Compound; Space group; System; Functional; Remark; Result; observed
Bi4SbO4Br; C2/m, monoclinic; -; DFT (PBE); -; V/N 20.9 Å³/atom; -
Cd3PAs; P3m1, trigonal; under 2 GPa; DFT (PBEsol); -; V/N 21.1 Å³/atom; -
ZrSiGe2; P3m1; -; optB88-vdW; -; N(E) within ~0.2 eV of E_F 0.473 states/eV per atom; -
Pd2GeIn; C222, orthorhombic; under 10 GPa; DFT (r2SCAN); -; "length of lattice vector a 2.909 angstrom; unit-cell edge length b 8.519 angstrom; length of lattice vector c 5.208 angstrom; calculated density 10.30 g/cm³; ⟨d_NN⟩ 2.581 angstrom; minimum first-shell distance around Pd 2.561 angstrom"; -
ordered Hf0.5Zr0.5O2; P-4m2, tetragonal; -; MACE-MPA-0 (machine-learned potential); -; V/N 11.5 Å³/atom; -
Li2CrTe2; P-4m2, tetragonal; -; PET-OMat-S (machine-learned potential); -; bulk modulus 22 GPa; -
AgSn; P-6m2, hexagonal; -; DFT (PBEsol); -; formation enthalpy 0.08 eV/atom; -
pyrochlore Y2Hf2O7; Fd-3m, cubic; -; DFT (r2SCAN); -; V/N 12.9 Å³/atom; -
FeCrSi2; P21, monoclinic; uniaxial strain ε = +3% along [100]; DFT (PBEsol); -; magnetic moment 0.03 Bohr magnetons per atom; -
ordered PbS0.5Se0.5; P3m1, trigonal; -; TASK; -; harmonic mean of the directional hole effective masses 0.305 m_e; -
NbW2ReS8; Pmm2, orthorhombic; uniaxial strain ε = +1.6% along [001]; DFT (r2SCAN); -; calculated band-gap energy 0.77 eV; -
cubic perovskite PbSnO3; -; under 7.5 GPa; DFT (r2SCAN); -; V/N 13.0 Å³/atom; PbSnO3 (Fd-3m) at ambient pressure: volume 15.39 Å³/atom (diffraction)
K4CuAgP2; C2/m, monoclinic; ε_biax = +1.5% in the (100) plane, all other strains zero; DFT (PBEsol); -; electron effective mass m* 0.40 m_e; -
Ba3ZrTi2O9; P4mm, tetragonal; uniaxial strain ε = +1.2% along [100]; DFT (PBEsol); -; electron effective mass m* 0.65 m_e; -
TiGeO4; Pnc2, orthorhombic; in the SnGeO4 lattice; DFT (PBE); -; static dielectric constant 53.1; -
ordered Hf0.5Zr0.5N; P-6m2, hexagonal; -; DFT (LDA); -; N(E) within ~0.2 eV of E_F 0.270 states/eV per atom; -
Sb2Te3; -; ultrathin sheet; DFT (PBE); -; "⟨d_NN⟩ 3.053 angstrom; vertical height h between the lowest and highest atoms 7.403 angstrom; length of lattice vector a 4.318 angstrom; average of the 6 shortest interatomic distances from the Sb site 3.107 angstrom"; -
PdAuPb4; I422; +1.2% biaxial strain in the (001) plane; DFT (PBE); -; V/N 25.9 Å³/atom; -
matlockite-type BiOCl; -; uniaxial strain ε = +2% along [001]; PBE+D3(BJ); -; calculated band-gap energy 2.64 eV; unstrained BiOCl (P4/nmm): band gap 3.3 eV
Si2CGe; Cm, monoclinic; -; DFT (r2SCAN); -; V/N 15.1 Å³/atom; -
B2AsSb; P-4m2, tetragonal; -; revTPSS; -; calculated band-gap energy 0.68 eV; -
BaAg2SnSe4; I222; -3% uniaxial strain along [001]; DFT (PBEsol); -; V/N 26.8 Å³/atom; unstrained BaAg2SnSe4 (I222): volume 27.81 Å³/atom (298 K, diffraction)
PbSrSn2O6; Fm-3m, cubic; -; DFT (PBEsol); -; "calculated density 7.751 g/cm³; ⟨d_NN⟩ 2.202 angstrom; length of lattice vector a 8.135 angstrom; average of the 6 shortest interatomic distances from the Sn site 2.034 angstrom"; -
Fe2PBr; P4mm; no spin; DFT (LDA); doubtful: it includes the strain energy of another functional's geometry; ΔE relative to the FM-initialized calculation -121.6 meV per Fe atom; -